First-principles data

crystal; space group; method; shear modulus [GPa]; Young's modulus [GPa]; experiment
monoclinic CuF2; P21/c; r2SCAN+rVV10; 30; 82; -
LuCo2B2 (lutetium cobalt boride); I4/mmm, tetragonal; r2SCAN; 127.4; 299; -
CdZrTeO6; P312, trigonal; r2SCAN; 45; 119; -
NaAlI4; I-4; r2SCAN+rVV10; 1.6; 4.4; -
double perovskite Ba2MgMoO6; -; r2SCAN+rVV10; 86; 213; -
Dy2Sc3S6 (dysprosium scandium sulfide); P-31c, trigonal; r2SCAN; 48; 120; -
Li2GeS3; C2/m; r2SCAN; 15.1; 39.7; -
Na3Sm2(BO3)3; C2, monoclinic; r2SCAN; 35.6; 95.5; -
NaNiTe (sodium nickel telluride); P4/nmm, tetragonal; r2SCAN+rVV10; 24.1; 61.2; -
α-Pb3V2O8; C2, monoclinic; r2SCAN+rVV10; 26.1; 66.7; -
rhombohedral perovskite HgTiO3; R-3c, rhombohedral; r2SCAN; 87; 229; -
rhabdophane-type NdPO4; -; r2SCAN; 55; 140; "NdPO4 (P21/c): shear modulus 63 GPa (polycrystal); NdPO4 (monazite, P21/c): Young's modulus 157 GPa"
CaDyS2 (calcium dysprosium sulfide); Fd-3m, cubic; r2SCAN; 53; 131; -
CsGaS2-mC16; -; r2SCAN+rVV10; 9.1; 23.4; -
KBa4Nb3S12 (potassium barium niobium sulfide); P1, triclinic; r2SCAN; 9; 23; -
ScAlMoO6 (scandium aluminum molybdenum oxide); P312, trigonal; r2SCAN+U; 92; 237; -
Ni4AlB4 (nickel aluminum boride); Immm, orthorhombic; r2SCAN; 105.2; 274; -
EuTiN2 (europium titanium nitride); R-3m, rhombohedral; r2SCAN; 127.8; 314; -
CaAlSi3 (calcium aluminum silicide); P3m1, trigonal; r2SCAN; 31; 79; -
YNi4P2 (yttrium nickel phosphide); P4_2/mnm, tetragonal; r2SCAN; 85; 221; -
RaBaZnN2; P4/nmm; r2SCAN+rVV10; 23; 62; -
VFeSb (vanadium iron antimonide); F-43m, cubic; r2SCAN; 42.7; 105; -
orthorhombic MgSiN2; Pna2_1, orthorhombic; r2SCAN; 113.9; 284; shear modulus 113 GPa (powder), Young's modulus 281 GPa (ceramic)
Mo4Ni3Al5B4; I-4m2; r2SCAN; 121.8; 308; -
LiBiO3 (lithium bismuth oxide); R3c, rhombohedral; r2SCAN; 73; 178; -
Mn2F5; P-1; r2SCAN+U; 30; 78; -
half-Heusler ThRhSb; -; r2SCAN; 47; 125; -
LiGaF4; P21/c; r2SCAN; 41.6; 104; -
SiO2; I-42d, tetragonal; r2SCAN; 32; 67.9; "SiO2 (amorphous): Young's modulus 75 GPa (298 K); SiO2 (amorphous, fused silica): shear modulus 31.2 GPa (listed as c44 of the isotropic solid)"
Na5PS4I2; Amm2, orthorhombic; r2SCAN+rVV10; 4.1; 11.6; -
NaBa2ReO6 (sodium barium rhenium oxide); Fm-3m, cubic; r2SCAN; 53; 135; -
LiSc2F7 (lithium scandium fluoride); P4/mbm, tetragonal; r2SCAN; 39; 104; -